germanium dioxide (GeO2), (001)-cut slab, ~11 Å thick, outermost O replaced by Se
functional: PBE+D3(BJ)
calculated direct band gap: 1.275 eV

rhombohedral ordered Na0.5Li0.5Cl (R-3m, #166)
functional: r2SCAN
calculated direct band gap: 6.434 eV

cubic aluminum nitride (AlN) (Fm-3m, #225), (110) slab, 21.5 Å thick layer
functional: HSE06
calculated direct band gap: 2.419 eV
lab value: AlN (F-43m): smallest direct gap = 5.93 eV (film, spectroscopic ellipsometry)

anatase HfO2 (I41/amd)
functional: PBE
calculated direct band gap: 4.739 eV
lab value: HfO2 (monoclinic, P21/c): smallest direct gap = 5.61 eV (powder, 300 K, diffuse reflectance)

CaHF (F-43m), (110) surface, 7.6 Å film
functional: PBE+D3(BJ)
calculated direct band gap: 4.656 eV

rhombohedral AsGaInSb (R3m, #160), (11-20) slab, 6.5 Å thick layer
functional: PBE
calculated direct band gap: 0.476 eV

monoclinic ordered Sn0.5Ge0.5S2 (P2/m, #10), 2D sheet, layer count 2
functional: r²SCAN+rVV10
calculated direct band gap: 1.401 eV

monoclinic MoS3SeW (Cm, #8), 2D sheet, layer count 3
functional: PBE+D3(BJ)
calculated direct band gap: 0.749 eV

zinc blende indium antimonide (F-43m, #216), (110) slab, 13.7 Å thick layer
functional: r2SCAN
calculated direct band gap: 0.795 eV
lab value: bulk InSb (zincblende, F-43m): band gap = 0.17 eV (300 K)

diamond cubic Si (Fd-3m), (111) surface, 15.8 Å film, hydrogen-capped
functional: HSE06@PBE
calculated direct band gap: 2.284 eV
lab value: bulk Si (Fd-3m): smallest direct gap = 3.4 eV (300 K)

cubic strontium fluoride
functional: PBE0@PBE
calculated direct band gap: 9.999 eV

zinc blende indium arsenide
functional: HSE06
calculated direct band gap: 0.437 eV
lab value: band gap = 0.36 eV

trigonal MoSeTe (P-3m1, #164)
functional: PBE0@PBE
calculated direct band gap: 2.482 eV

orthorhombic perovskite scandium aluminate, (001) slab, 7.5 Å thick layer
functional: LDA
calculated direct band gap: 3.572 eV

Sc3In2N5 (C2/m)
functional: HSE06
calculated direct band gap: 2.651 eV

cubic magnesium oxide (MgO) (Fm-3m, #225), (110) slab, 17.9 Å thick layer
functional: PBE0@PBE
calculated direct band gap: 4.472 eV
lab value: bulk MgO (magnesia, Fm-3m): band gap = 7.8 eV